formula, symmetry, case, measured, functional, volume per atom [Å³/atom]
Ca₂BeF₆, "Immm, #71", -, -, SevenNet-0 (machine-learned potential), 12.3
ordered Sn₀.₅Si₀.₅O₂, "P2₁, #4", -, -, DFT (PBE), 18.5
MnFeCo₂, "P2/m, #10", +2% [100] uniaxial strain, -, DFT (PBE), 11.7
cubic strontium titanate, "Pm-3m, #221", at a pressure of 5 GPa, SrTiO3 (Pm-3m) at ambient pressure: volume 11.91 Å³/atom (diffraction), rev-vdW-DF2, 11.8
Ti2NbVO8, Cmm2, -, -, DFT (PBE), 10.9
Cs2TlCoF6, C2/m, -, -, PBE+U, 20.2
HfSn3Se8, P-4m2, at 4 GPa, -, PBE+D3(BJ), 24.2
Ba3ZrTi2O9, P4mm, at 15 GPa, -, DFT (PBEsol), 12.3
ordered Cd₀.₅Zn₀.₅O, "P3m1, #156", -, -, PET-MAD-S 1.6 (machine-learned potential), 13.9
ordered Hf₀.₅Zr₀.₅GeO₄, "I-4, #82", at a pressure of 2.5 GPa, -, DFT (PBE), 10.6
TiSiN2O, Cc, +1.2% biaxial strain in the (010) plane, -, DFT (PBEsol), 14.3
CuO (cupric oxide), "P4₂/mmc, #131", -, CuO (C2/c): volume 10.13 Å³/atom (diffraction), DFT (PBEsol), 10.7
HfWO₅, "I4mm, #107", -, -, PET-OMAD-S (machine-learned potential), 19.2
B1 indium nitride, -, -, InN (P63mc): volume 15.39 Å³/atom (diffraction), LAK, 13.0
Ba₃GeO₅, "I4/mcm, #140", -, -, rigid-ion Morse (force field), 17.6
ScGaO₃, "R32, #155", -, -, DFT (PBEsol), 10.7
natrite (sodium carbonate), -, (010) plane strained biaxially by +1%, unstrained Na2CO3 (C2/m): volume 11.52 Å³/atom (diffraction), PET-MAD-S 1.6 (machine-learned potential), 11.4
CeSnO₄, "C2/c, #15", -, -, SevenNet-0 (machine-learned potential), 13.4
NbNi₄, "I4/m, #87", -, -, DFT (PBEsol), 11.6
ZrPdSi₂, "Pmn2₁, #31", +2% [001] uniaxial strain, -, PET-MAD-S 1.6 (machine-learned potential), 15.8
Ta4Nb4SiCN4, C222, -, -, PET-MAD-S 1.6 (machine-learned potential), 13.1
Hf₂NbMoC₄, "R3m, #160", -, -, PET-OMat-S (machine-learned potential), 11.7
LiCdIn₂, "F-43m, #216", -, -, revPBE, 24.3
L12 hafnium trialuminide, -, -, -, PET-OMat-S (machine-learned potential), 17.1
ordered CoGe₀.₂₅Si₀.₇₅, "R3, #146", (0001) plane strained biaxially by +0.75%, -, SevenNet-0 (machine-learned potential), 11.3
LaMn₂Ge₂, "I4/mmm, #139", (001) plane strained biaxially by -4.5%, -, DFT-LDA, 16.5
Eu3InO, Pm-3m, -, -, DFT (PBE), 25.5
Na₆S₅O, "P31m, #157", (0001) plane strained biaxially by -1%, -, BLYP, 23.1
AlNbO4, P-4m2, -, -, RPBE, 10.3
hcp aluminum, -, -, Al (Fm-3m): volume 16.41 Å³/atom (diffraction), DFT-LDA, 15.9
BaTiGe, "P4/nmm, #129", (001) plane strained biaxially by +1.6%, -, SevenNet-l3i5 (machine-learned potential), 32.0
AlBNP, P-6m2, +3% uniaxial strain along [11-20], -, RPBE+D3, 14.8